{"compound": "CuSb", "space_group": "P21/m", "system": "at 2 GPa", "method": "r²SCAN", "lattice constant a [Å]": 3.823, "unit-cell parameter b [Å]": 3.925, "c [Å]": 5.232, "calculated density [g cm⁻³]": 8.412, "avg. NN distance rNN [Å]": 2.620, "shortest bond length from Sb to its first coordination sphere [Å]": 2.711}
{"compound": "Ru₇NiV₂Si₆", "space_group": "#42", "system": "biaxial ε∥ = -0.75%, (001) plane", "method": "r²SCAN", "lattice constant a [Å]": 8.158, "unit-cell parameter b [Å]": 8.168, "c [Å]": 11.88, "calculated density [g cm⁻³]": 8.695, "avg. NN distance rNN [Å]": 2.426, "shortest bond length from V to its first coordination sphere [Å]": 2.474}
{"compound": "ordered PtTe₀.₇₅Se₁.₂₅", "space_group": "#6", "method": "r²SCAN", "lattice constant a [Å]": 5.274, "unit-cell parameter b [Å]": 3.882, "c [Å]": 13.23, "calculated density [g cm⁻³]": 9.556, "avg. NN distance rNN [Å]": 2.577, "β (conventional cell) [degrees]": 91.28}
{"compound": "Ir₂BaB₂", "space_group": "#139", "measured": "a = 3.935 Å", "method": "r²SCAN", "lattice constant a [Å]": 3.943, "c [Å]": 11.45, "calculated density [g cm⁻³]": 10.13, "avg. NN distance rNN [Å]": 2.391}
{"compound": "C₅₂H₄₆O₄", "space_group": "#2", "system": "external pressure of 1 GPa", "measured": "C52H46O4 (P-1): a = 8.924, b = 9.155, c = 11.963 Å (single crystal, 100 K, single-crystal X-ray diffraction, on the paper's own axes)", "method": "rVV10", "lattice constant a [Å]": 8.533, "unit-cell parameter b [Å]": 8.967, "c [Å]": 11.56, "calculated density [g cm⁻³]": 1.395, "avg. NN distance rNN [Å]": 1.136, "shortest bond length from H to its first coordination sphere [Å]": 0.997}
{"compound": "Mn₂Ti", "space_group": "#227", "system": "moments aligned in the same direction", "method": "PBEsol", "lattice constant a [Å]": 6.644, "calculated density [g cm⁻³]": 7.147, "avg. NN distance rNN [Å]": 2.484}
{"compound": "thortveitite-type Mg₂As₂O₇", "space_group": "#12", "measured": "a = 6.567, b = 8.524, c = 4.739 Å (X-ray diffraction, on the paper's own axes), density 3.982 g/cm³ (thortveitite type, directly measured density)", "method": "r²SCAN", "lattice constant a [Å]": 6.530, "unit-cell parameter b [Å]": 8.537, "c [Å]": 4.783, "calculated density [g cm⁻³]": 3.971, "avg. NN distance rNN [Å]": 1.752, "β (conventional cell) [degrees]": 103.2}
{"compound": "RhTeCl", "space_group": "#12", "measured": "b = 3.64 Å (X-ray diffraction, on the paper's own axes)", "method": "r2SCAN+rVV10", "lattice constant a [Å]": 13.03, "unit-cell parameter b [Å]": 3.667, "c [Å]": 6.661, "calculated density [g cm⁻³]": 6.325, "avg. NN distance rNN [Å]": 2.533, "β (conventional cell) [degrees]": 118.6}
{"compound": "MgGaAlS3Se", "space_group": "P1", "method": "HSE06", "lattice constant a [Å]": 5.557, "unit-cell parameter b [Å]": 5.630, "c [Å]": 6.436, "calculated density [g cm⁻³]": 3.049, "avg. NN distance rNN [Å]": 2.308}
{"compound": "Cu₂BeSiS₄", "space_group": "#121", "method": "HSE06", "lattice constant a [Å]": 4.998, "c [Å]": 10.76, "calculated density [g cm⁻³]": 3.611, "avg. NN distance rNN [Å]": 2.184}
{"compound": "HfBa₂STe₂Se", "space_group": "#71", "system": "biaxial ε∥ = +0.8%, (010) plane", "method": "HSE06", "lattice constant a [Å]": 5.005, "unit-cell parameter b [Å]": 5.179, "c [Å]": 17.67, "calculated density [g cm⁻³]": 5.941, "avg. NN distance rNN [Å]": 2.902, "shortest bond length from S to its first coordination sphere [Å]": 2.503}
{"compound": "SnAl₅Pd₃Ru₃", "space_group": "#35", "system": "biaxial ε∥ = +1%, (001) plane", "method": "r²SCAN", "lattice constant a [Å]": 4.403, "unit-cell parameter b [Å]": 13.22, "c [Å]": 5.951, "calculated density [g cm⁻³]": 8.402, "avg. NN distance rNN [Å]": 2.598, "shortest bond length from Al to its first coordination sphere [Å]": 2.558}